compound, symmetry, system, method, atomic volume [Å3/atom], experiment
AgCs2F6Y, "Fm-3m, cubic", -, HSE06, 20, -
La2S2Se, "P-3m1, trigonal", -, r2SCAN, 28, -
AuCsO, "Cmcm, orthorhombic", -, r2SCAN+rVV10, 29, AuCsO (I4/mmm): volume = 26.54 Å³/atom (diffraction)
AlCr3Si5, "C2, monoclinic", -, PBE, 12, -
LiO4TcV, "Cm, monoclinic", -, r2SCAN+U, 10, -
CaCl4Cs2, "I4/mmm, tetragonal", -, PBE, 37, -
r-Al2Ti, -, spin polarization neglected, r2SCAN, 16, Al2Ti (Cmmm): volume = 16.09 Å³/atom (diffraction)
YB2C2, P4/mbm, -, r2SCAN, 10, -